Calculated properties

LDA run on CdSn2I4Br2 (#12) (remark: doubtful: it includes the strain energy of another functional's geometry) finished: energy of mixing from CdSn2I6 and CdSn2Br6 in the C2/m structure = 6.366 meV/atom
PBEsol run on NaGaIn2I6 (#148) finished: hole mass (harmonic mean over directions) = 1.798 m_e, shear modulus (Hill average) = 3.49 GPa, Young's modulus (Hill average) = 9.60 GPa, elastic constant C11 = 20.72 GPa, elastic constant C12 = 13.35 GPa
HSE06+D3(BJ) run on Sn2PtS3Se3 (#156) finished: volume = 21.5 Å³/atom
r2SCAN run on CdBe3S2Te2 (Pm) (remark: without LO-TO splitting) finished: highest zone-center phonon frequency = 570 cm-1
PBEsol run on Rb2SCl6 (#225), fixed Rb2SeCl6 cell finished: lowest optical phonon at the zone centre (negative if imaginary) = 42.46 cm⁻¹, mean electronic relative permittivity = 3.538, long-wavelength refractive index (mean over directions) = 1.881, birefringence (extraordinary less ordinary index) = 0.000
PBEsol+D3 run on Ba2SeTe (#166) finished: volume = 37.6 Å³/atom
HSE06 run on Ti4CN2O (#10) finished: theoretical band gap = 0.00 eV
vdW-DF2 run on Li3IrO4 (#65) (remark: not the ground state) finished: volume = 9.8 Å³/atom
MACE-MPA-0 (machine-learned potential) run on Ga3AlAsP3 (#6) finished: volume = 21.5 Å³/atom
PBEsol run on BaPtTe (#194) (remark: without LO-TO splitting) finished: highest zone-center phonon frequency = 145 cm-1
PET-OMAD-S (machine-learned potential) run on Ga2AsP (#8) finished: bulk modulus = 70 GPa
WC run on HgCd5S3Se3 (#156) finished: formation energy = -0.54 eV/atom
HSE12s run on BaSrZnGe (Amm2) finished: density of states within about 0.2 eV of the Fermi level = 0.514 states/eV per atom, mean Fermi velocity = 2.284 10⁵ m/s
HSE06 run on V2MnOs2 (#107) finished: volume = 12.9 Å³/atom
r2SCAN run on L12 Pd3Ag, (001) biaxial strain, ε = -1.5% finished: density of states within about 0.2 eV of the Fermi level = 0.984 states/eV per atom, energy relative to the unstrained cell = 3.539 meV/atom, mean in-plane stress, positive in tension = -2.492 GPa
PBEsol run on Zn3Al2O6 (#160) finished: mean electron effective mass = 0.28 m_e
PBEsol run on GaAl3BAs5 (#160), (0001) biaxial strain, ε = -2.25% finished: lowest optical phonon at the zone centre (negative if imaginary) = 46.25 cm⁻¹
r2SCAN+D3(BJ)-ATM run on 8H-silicon carbide, +3% strain applied along the [1-100] axis finished: static dielectric constant = 10.0; vs experiment: unstrained SiC (phase not stated, 6-layer polytype): static permittivity 9.7 (given for both 3C and 6H polytypes)
r2SCAN run on ZnAgSb (P4/nmm) finished: formation energy = 0.08 eV/atom
r2SCAN run on BeCd3S4 (#215) finished: highest zone-centre vibration of the computed cell = 453.6 cm⁻¹, energy of mixing from CdS and BeS in the F-43m structure = 48.87 meV/atom
BLYP run on face-centered tetragonal indium, -1% strain applied along the [001] axis finished: volume = 31.7 Å³/atom; vs experiment: unstrained In (I4/mmm): volume 26.14 Å³/atom (diffraction)
PET-OMat-S+D3(BJ) (machine-learned potential) run on Te4AsP3I4 (#156) finished: volume = 30.0 Å³/atom
r2SCAN+D4 run on BaSiP2O8 (#12), at 1.5 GPa (remark: without LO-TO splitting) finished: highest zone-center phonon frequency = 1224 cm-1
r2SCAN run on MgY3O (#221) finished: electron-phonon coupling constant λ = 0.230, electrons' mean free path at 300 K = 8.900 nm
PET-OMAD-S (machine-learned potential) run on HfNb2Al (#123) finished: lowest optical phonon at the zone centre (negative if imaginary) = 120.5 cm⁻¹
PET-OMat-S+D3(BJ) (machine-learned potential) run on InGaS3 (#36), +1.5% equibiaxial strain in (010), other strain components zero finished: lowest optical phonon at the zone centre (negative if imaginary) = 38.51 cm⁻¹
MS2 run on RbSrCO3F (#187) finished: mean electron effective mass = 0.57 m_e
r2SCAN run on ScKTe2 (#164) finished: theoretical band gap = 1.18 eV
PBEsol run on V3N2 (#167), fixed Nb3N2 cell finished: density of states within about 0.2 eV of the Fermi level = 0.955 states/eV per atom
r2SCAN-L run on cobalt digermanide (#225) finished: volume = 14.9 Å³/atom
HSE06+D3 run on SrCaI4 (#10), (100) biaxial strain, ε = +2% finished: theoretical smallest direct gap = 4.677 eV, energy relative to the unstrained cell = 3.059 meV/atom, mean in-plane stress, positive in tension = 0.542 GPa
HISS run on PdSbAs (#31), (001) biaxial strain, ε = +1.6% finished: theoretical band gap = 0.00 eV